Calculated properties

r2SCAN run on VBiO₅ [C2/c, no. 15], in the VSbO₅ lattice finished: calculated energy gap = 1.51 eV
PBEsol run on TiCoNiAl [F4̄3m, no. 216] finished: elastic-constant Debye temperature T_D = 476.4 K
r2SCAN+D3(BJ) run on BaHfAs₂O₈ [C2/m, no. 12] (remark: doubtful) finished: hole conductivity effective mass (directional harmonic mean) = 3.655 m0
MACE-MPA-0 (machine-learned potential) run on CsAuCuTe2 [Cmme] (remark: without LO-TO splitting) finished: top zone-centre optical mode = 187 cm⁻¹
HSE06 run on L12 TaRh3 [Pm-3m], +2.4% uniaxial strain along [001] finished: D(E) averaged from about 0.2 eV below to about 0.2 eV above E_F = 0.342 states/eV per atom, Fermi velocity averaged over the Fermi surface = 6.895 10⁵ m/s, E_strain = 8.888 meV/atom, uniaxial stress (+ tensile, − compressive) = 8.358 GPa
PET-MAD-S 1.6 (machine-learned potential) run on Ti₆PdSn [Pm3̄, no. 200] finished: lowest optical phonon frequency at Γ (imaginary shown as negative) = 117.1 cm⁻¹
HSE06 run on 4H-Ag [P6₃/mmc, no. 194], +2% (0001) biaxial strain finished: lowest optical phonon frequency at Γ (imaginary shown as negative) = 47.58 cm⁻¹
PBEsol run on Sc2InGaN4 [Pm] finished: formation energy from the elements = -0.98 eV/atom
BEEF-vdW run on Fe2IrZn [P4/mmm] finished: formation energy from the elements = -0.06 eV/atom
RPA@r2SCAN run on LiSnNO [R3m, no. 160] finished: formation energy from the elements = -1.01 eV/atom
SCAN+rVV10 run on Fr2CuAgTiS4 [C222], -2% uniaxial strain along [010] finished: atomic volume = 26.4 Å³ per atom
r2SCAN run on Ba2CoAgC [P4/mmm], at 6 GPa finished: length of lattice vector a = 5.642 angstrom, length of lattice vector c = 3.563 angstrom, density = 6.639 g/cm³, average nearest-neighbor distance ⟨d_NN⟩ = 2.508 angstrom, shortest Co–neighbor distance in the first coordination shell = 1.782 angstrom, longest Co bond length in the first coordination shell = 1.782 angstrom
MS-B86bl run on rock-salt InN finished: atomic volume = 12.9 Å³ per atom [measured: InN (P63mc): volume = 15.39 Å³/atom (diffraction)]
r2SCAN run on BeAg₂Br₄ [I4̄2m, no. 121] finished: atomic volume = 29.5 Å³ per atom
r2SCAN run on CaCuP [P6₃/mmc, no. 194] (remark: without LO-TO splitting) finished: top zone-centre optical mode = 301 cm⁻¹
SCAN+rVV10 run on V₃Se₂ [I4/mmm, no. 139] finished: D(E) averaged from about 0.2 eV below to about 0.2 eV above E_F = 0.573 states/eV per atom
LDA run on NaIn2I3 [Immm], -4.5% biaxial strain in the (010) plane, other dimensions held finished: E_strain = 31.91 meV/atom, average in-plane stress (σ_xx + σ_yy)/2 (tensile > 0) = -3.696 GPa
r2SCAN run on ScAl₅N₆ [P3m1, no. 156], +3% (0001) biaxial strain finished: E_strain = 22.96 meV/atom, average in-plane stress (σ_xx + σ_yy)/2 (tensile > 0) = 10.67 GPa
r2SCAN run on B₂PSb [R3m, no. 160], uniaxial strain ∥ [112̄0]: +2% finished: atomic volume = 15.1 Å³ per atom
r2SCAN+D3(BJ) run on cinnabar-type HgSe, +1.5% (112̄0) biaxial strain finished: length of lattice vector a = 4.356 angstrom, length of lattice vector c = 9.955 angstrom, density = 8.619 g/cm³, average nearest-neighbor distance ⟨d_NN⟩ = 2.514 angstrom, shortest Se–neighbor distance in the first coordination shell = 2.513 angstrom, longest Se bond length in the first coordination shell = 2.516 angstrom [measured: unstrained HgSe (tiemannite, F-43m): density = 8.24 g/cm³ (calculated from X-ray cell)]
rVV10 run on V₂MoWO₁₀ [P4̄, no. 81] (remark: not the ground state) finished: bulk modulus B = 33 GPa
PBEsol run on Ba₃Mg₂Cu₂Bi₄ [P3̄m1, no. 164] finished: single-crystal elastic constant C44 = 26.82 GPa, Poisson's ratio ν_H in the Hill approximation = 0.242, polycrystalline longitudinal elastic wave velocity v_l = 3.232 km/s, transverse elastic wave velocity in the polycrystal = 1.886 km/s, elastic-constant Debye temperature T_D = 197.9 K
rev-vdW-DF2 run on Li₃Cl₂At [Imm2, no. 44], -1.2% (001) biaxial strain finished: atomic volume = 24.7 Å³ per atom
PBEsol run on RbScC₂S₆ [R3̄, no. 148] finished: elastic-constant Debye temperature T_D = 230.8 K
HSE06 run on LiInTe2 [P-3m1], at 6 GPa finished: lowest optical phonon frequency at Γ (imaginary shown as negative) = 104.4 cm⁻¹
PBEsol run on BeO [P4₂/mnm, no. 136], +2% (110) biaxial strain finished: calculated lowest direct band-gap energy E_dir = 6.767 eV [measured: unstrained BeO (wurtzite, P63mc): band gap = 10.6 eV]
PBEsol run on GeO₂ [Ama2, no. 40] finished: atomic volume = 16.3 Å³ per atom [measured: GeO2 (P42/mnm): volume = 9.26 Å³/atom (diffraction)]
HSE06 run on chalcostibite CuSbS₂, uniaxial strain ∥ [010]: -1.6% finished: lowest optical phonon frequency at Γ (imaginary shown as negative) = 34.56 cm⁻¹
r2SCAN run on Ti₂Pd₂GeSi [R3m, no. 160] finished: calculated energy gap = 0.80 eV
PBEsol run on Al₄NP₃ [P3m1, no. 156] finished: lowest optical phonon frequency at Γ (imaginary shown as negative) = 75.85 cm⁻¹
mBEEF run on Ti₂RhAl₅ [Cmmm, no. 65] finished: calculated energy gap = 0.00 eV
LDA run on ScRhCuAu [Pmmm] finished: D(E) averaged from about 0.2 eV below to about 0.2 eV above E_F = 0.139 states/eV per atom